crystal; space group; case; experiment; functional; result
anhydrous calcium sulfate; F4̄3m, No. 216; +2% uniaxial deformation along [111]; -; RPBE; me* 0.71 m₀
Al₂Ni; P3̄m1, No. 164; -0.8% uniaxial deformation along [0001]; -; PW91; density of states within about 0.2 eV of the Fermi energy 0.413 states/eV per atom
rock-salt SnTe; Fm-3m; -; volume 31.55 Å³/atom (diffraction); DFT-PBEsol; average volume per atom 30.9 Å³/atom
MgZnSe2; P3m1; -; -; DFT (LDA); "orientationally averaged effective hole mass (harmonic average) 0.330 m₀; Voigt–Reuss–Hill shear modulus 20.19 GPa; E_VRH 54.44 GPa; elastic constant C11 88.75 GPa; elastic constant C12 47.29 GPa"